Calculated properties

| Crystal | Symmetry | Case | Method | Result | lab value |
|---|---|---|---|---|---|
| SrPd<sub>4</sub>As<sub>2</sub> (strontium palladium arsenide) | P4<sub>2</sub>/mnm, tetragonal | - | r²SCAN | line resistivity at 8 nm linewidth and 300 K (square cross-section, r2SCAN with any spin-orbit coupling correction) 35.5 uOhm cm; τ<sub>Drude</sub> (300 K, r2SCAN, SOC-corrected where applicable) 10.7 fs; phonon-limited resistivity at 77 K from the Ziman formula (r2SCAN, including any spin-orbit correction) 7.07 uOhm cm; unscreened plasma frequency (r2SCAN, spin-orbit corrected where applicable) 3.50 eV; (1/ρ)(dρ/dT) of the phonon-limited resistivity at room temperature in r2SCAN with any SOC correction 0.350 % per K; resistivity anisotropy ρ<sub>max</sub>/ρ<sub>min</sub> 2.06 | - |
| Sc<sub>3</sub>Cu<sub>4</sub>Si<sub>4</sub> (scandium copper silicide) | Immm, orthorhombic | - | r²SCAN | modulus of rigidity 90 GPa; E-modulus 218 GPa | - |
| AgHgAsS3 | Cc | - | HSE06 | calculated band gap 2.0 eV | band gap = 1.9 eV (powder) |
| MgHg<sub>2</sub>Te<sub>3</sub> (magnesium mercury telluride) | Cc, monoclinic | temperature: 300, mass of: Mg, mass: 200.6 | Boltzmann equation in r2SCAN, with Mg's mass set to 200.6 | four-phonon contribution to the total scattering rate of heat-carrying phonons at room temperature with one element's mass modified (BTE, r2SCAN) 37.5 %; phonon MFP at 50% κ<sub>L</sub> accumulation at room temperature from the r2SCAN BTE with the atomic mass of one element modified 27.4 nm; lattice thermal conductivity along the a axis at room temperature from the Boltzmann transport equation in r2SCAN with the atomic mass of one element changed 0.79 W/mK; b-direction κ<sub>ph</sub> at room temperature from the Peierls–Boltzmann equation at the r²SCAN level, with one element assigned a different atomic mass 0.66 W/mK; c-axis lattice thermal conductivity at room temperature from the Boltzmann transport equation in r2SCAN with the atomic mass of one element altered 0.78 W/mK | - |
| (100)-oriented B20 rhenium monosilicide surface | - | - | r²SCAN | γ<sub>surf</sub> 2.6 J/m^2 | - |
| ordered Mg<sub>0.25</sub>Cd<sub>0.5</sub>Zn<sub>0.25</sub>Se | I-4, tetragonal | - | Boltzmann equation in r2SCAN+rVV10 | off-diagonal share of the lattice thermal conductivity at room temperature from r2SCAN Boltzmann transport 2.00 %; lattice thermal conductivity anisotropy ratio κ<sub>max</sub>/κ<sub>min</sub> at room temperature (BTE, r2SCAN) 1.09; minimum over directions of the lattice thermal conductivity κ<sub>l</sub> at room temperature from r2SCAN Boltzmann transport 4.80 W/mK; average phonon linewidth-to-frequency ratio at room temperature from the Boltzmann transport equation with r2SCAN 1.50 %; Tr(κ<sub>L</sub>)/3 at room temperature from DFT (r2SCAN) and the Boltzmann transport equation 5.07 W/mK | - |
| mullite-type Bi<sub>2</sub>Ga<sub>4</sub>O<sub>9</sub> | - | - | G₀W₀@r2SCAN, before the exciton | calculated fundamental gap from G0W0 without electron–hole interaction 4.82 eV | - |
| mullite-type Al<sub>5</sub>O<sub>6</sub>(BO<sub>3</sub>) | - | - | r²SCAN | lattice thermal conductivity along the a axis at room temperature from the Boltzmann transport equation with r2SCAN 11.60 W/mK; κ<sub>lat</sub>,b (300 K, BTE, r2SCAN) 6.85 W/mK; lattice thermal conductivity along the c axis at room temperature (BTE, r2SCAN) 9.26 W/mK; phonon MFP at 50% of cumulative κ<sub>L</sub> at room temperature from the Boltzmann transport equation with r2SCAN 72.5 nm; Tr(κ<sub>L</sub>)/3 of the isotopically pure material at room temperature (BTE, r2SCAN functional) 9.26 W/mK; four-phonon contribution to the total scattering rate of heat-carrying phonons at room temperature (BTE, r2SCAN) 11.4 % | thermal conductivity = 4.96 W/(m K) (ceramic, 298 K, 99% dense) |
| Li2ZnGeO4 | Pc | - | HSE06 | formation enthalpy -2.0 eV/atom | - |
| Mg<sub>2</sub>GaPN<sub>4</sub> | Pc, monoclinic | temperature: 300 | Boltzmann equation in PET-MAD, on a structure that the potential relaxed and DFT didn't | off-diagonal share of the lattice thermal conductivity at room temperature in an MLIP-based BTE calculation 0.53 %; fraction of the scattering of heat-carrying phonons arising from four-phonon (4ph) processes at room temperature in a Boltzmann transport calculation with a machine learning interatomic potential (MLIP) 2.1 %; MFP below which phonons contribute 50% of κ<sub>lat</sub> at room temperature (ML potential, BTE) 189.9 nm; lattice thermal conductivity κ<sub>a</sub> at room temperature (Boltzmann transport, ML potential) 35.21 W/mK; b-axis lattice thermal conductivity at room temperature (machine-learned interatomic potential, phonon BTE) 38.76 W/mK; c-axis κ<sub>lat</sub> at room temperature from Boltzmann transport with a machine-learned force field 40.02 W/mK | - |
| Ti<sub>6</sub>IrGa intermetallic | Pm-3, cubic | (100) surface | LDA | work function 4.0 eV | - |
| Sr2CuIrO6 | I4/m | gap: own | Meep, on r2SCAN with the gap of VASP's r2SCAN | mask-induced best-focus difference between two pitches 10.9 nm; dense-line contrast of the mask 99.7 % | - |
| AuBe2 | Fd-3m | - | r²SCAN | rms Fermi velocity 11.58 10⁵ m/s | - |
| Ti3O | P-31c | - | r2SCAN+DMFT at 600 K with no U on the anions, paramagnetic, from the conductivity under 0.5 eV | plasma energy ħω_p from σ<sub>1</sub>(ω) below 0.5 eV in dynamical mean-field theory 2.62 eV | - |
| Sc3SiC3 | Cmcm | - | r²SCAN | crystallographic density D<sub>x</sub> 3.56 g/cm^3; energy above the convex hull of competing phases 11 meV/atom; cohesive energy (E<sub>coh</sub>) 6.27 eV/atom; density of states at the Fermi level 0.25 per eV per atom | - |
| MgPd<sub>2</sub>Si (magnesium palladium silicide) | Pnma, orthorhombic | - | r2SCAN+rVV10 | plasma energy along the a direction 4.08 eV; plasma frequency ω<sub>p</sub> along b 4.09 eV; plasma frequency along the c axis 4.30 eV; largest principal plasma frequency 4.30 eV | - |